Magnéli phase tetratitanium heptaoxide by LDA => volume per atom 10.1 A^3/atom; vs measured: volume 10.60 Å³/atom (diffraction)
rock-salt ZrC (Fm-3m) by HSE06 => formation energy -0.98 eV/atom; vs measured: formation enthalpy -44 kcal/mol (NaCl type, 298 K)
D022 VNi3 (I4/mmm) by revPBE+D3 => a 3.470 Å, lattice constant c 7.087 Å; vs measured: a = 3.55 Å (TiAl3 type (DO22))
Ba3 Cl1 In1 S4 (I4/mcm) by r2SCAN => lattice constant c 14.495 Å; vs measured: a = 8.361, c = 14.381 Å (296 K, diffraction)
Ge1 In2 Na2 Se6 (Cc) by r2SCAN => atomisation energy per atom 3.21 eV/atom
Ga1 S9 Sb1 Tb4 (Aea2) by PBE => volume per atom 22.5 A^3/atom; vs measured: volume 21.94 Å³/atom (293 K, diffraction)
strontium metatantalate (Pnma) by RPBE => volume per atom 13.9 A^3/atom; vs measured: volume 13.12 Å³/atom (diffraction)
KInS2 (C2/c) by HSE06 => calculated direct gap Eg^dir 3.20 eV